DFT results

- Ta5Mn4Ru in P4/mmm, (105) surface, no spin: DFT (r2SCAN) surface energy 3.06 J/m^2
- tetragonal ordered ZnSe₀.₇₅S₀.₂₅ in I4̄2m, #121: DFT (r2SCAN) ΔE for loss of solid elemental Se 1.69 eV per Se atom, relative mass loss Δm/m0 for the first Se removal step 44.7 %
- hexagonal MnPd₅ in P6̄2m, #189: DFT (r2SCAN) site magnetic moment (max.) 4.23 μB, volume magnetization μ0M 0.73 T, absolute spin polarisation at the Fermi level 49 %, energy by which FM order is favored over the best competing order 6 meV per magnetic atom
- orthorhombic Sb₃AsS₆(013) slab in Pmc2₁, #26: r2SCAN+rVV10 surface energy 0.28 J/m^2
- monoclinic BaMnGaF₇ in C2/c, #15: r2SCAN+U atomic volume 13.3 Å³/atom [experimental value: volume = 13.45 Å³/atom (293 K, diffraction)]
- K10Co4O9 in P1: DFT (r2SCAN) site magnetic moment (max.) 2.24 μB, volume magnetization μ0M 0.00 T, energy by which FM order is favored over the best competing order -57 meV per magnetic atom
- monoclinic SiBCNH₃Cl₅(010) slab in P2₁/m, #11: DFT (r2SCAN) surface energy 0.03 J/m^2
- CsK2PrSb2O6 in P-3: r2SCAN+rVV10 bulk modulus B0 36 GPa
- Co3C in Pnma, (110) surface: DFT (r2SCAN) E_vac − EF 4.70 eV
- cubic CaCu₃Pt₄O₁₂ in Im3̄, #204: DFT (r2SCAN) theoretical density 9.46 g cm⁻³, decomposition energy (negative if stable) 38 meV per atom
- monoclinic Co₃ZnB₂(201) slab in C2/m, #12: DFT (r2SCAN) surface energy 2.24 J/m^2
- BaCrN2 in Cmce: mBJ calculated mBJ band gap indirectness (E_dir − Eg) 0.00 eV
- hexagonal Nb₂FeAl₃(112̄0) slab in P6₃/mmc, #194: DFT (r2SCAN) surface energy 2.25 J/m^2
- triclinic ZrTi₂O₆(11̄0) slab in P1, #1: r2SCAN+U surface energy 1.29 J/m^2
- orthorhombic YMnAl in Imma, #74: DFT (r2SCAN) G 51.5 GPa, Young's modulus 124 GPa
- orthorhombic Si₂N₃H in Cmc2₁, #36: hybrid DFT (HSE06) calculated electronic band gap 6.58 eV